B2Nb2SO7 [Cm]
functional: r2SCAN meta-GGA
remark: doubtful: it includes the strain energy of another functional's geometry
formation energy referenced to the I41/amd phases of BNbO4 and BNbS4: 174.6 meV/atom

SiC [P3m1], (11-20) surface, 4.6 Å film
functional: DFT (PBEsol)
vacuum work function: 5.0 eV
measured: SiC (phase not stated): work function 3.5 eV (effective Richardson value, thermionic emission)

LiSrTiH6 [F-43m], Ni substituting for Li, 1 in 4
functional: HSEsol
remark: doubtful
calculated widest gap in the density of states around EF: 1.653 eV
total magnetic moment per cell: 7 μB
highest spin magnetic moment among all atomic sites: 1.364 μB

(001) rock-salt indium monotelluride surface, 15.7 Å film
functional: revPBE
density of electronic states g(E) within roughly 0.2 eV on either side of the Fermi level: 0.496 states/eV per atom

ordered Sn0.5Ge2.5N4 [Pm]
functional: DFT (PBE)
CBM effective mass: 0.22 m₀

HfZrCN [Pmn21], (100) surface, 9.7 Å film
functional: DFT (PBEsol)
vacuum work function: 3.6 eV

(001) B20 chromium monosilicide surface, 9.1 Å film
functional: DFT (PBEsol)
remark: doubtful
γ_surf: 2.5 J/m^2

(010) TaNbSe3 surface [P21/m], 5.2 Å film
functional: RPBE
conduction band minimum below the vacuum level: 4.2 eV

ordered Sn0.5Ge1.5SiN4 [Pm], neutral copper interstitial (Cu_i), 28-atom cell
functional: DFT (PBE)
total magnetic moment per cell: 1 μB
highest spin magnetic moment among all atomic sites: 0.425 μB

4H-gallium selenide, two-dimensional (2D) nanosheet, 3 layers
functional: rev-vdW-DF2
hole conductivity effective mass (directional harmonic mean): 1.851 m₀

ordered W0.75Mo0.25S1.25Te0.5Se0.25 [Pm]
functional: rev-vdW-DF2
average distance between Se and its 3 nearest neighbours: 2.547 Å
average distance between Te and its 3 nearest neighbours: 2.727 Å

Rb4AlGa3O8 [P-4m2]
functional: DFT (PBEsol)
formation enthalpy: -2.0 eV/atom

ordered CdSe0.2Te0.8 [R3m]
functional: DFT (PBEsol)
cell volume per atom: 33 Å³ per atom

In6P5As [C222]
functional: DFT (PBEsol)
G_VRH: 31.75 GPa
Young's modulus E in the Hill approximation: 82.10 GPa

stishovite (silica) [P42/mnm], (110) slab, 8.9 Å film
functional: WC
calculated minimum direct energy gap: 3.533 eV
measured: bulk SiO2 (P42/mnm): optical gap 8.75 eV (single crystal, 290 K, optical absorption threshold)

LaZnSbO, (100) film, about 8 Å thick (on the ordered crystal's own axes), with As for the outermost Sb
functional: HSE06 hybrid DFT
calculated minimum direct energy gap: 1.463 eV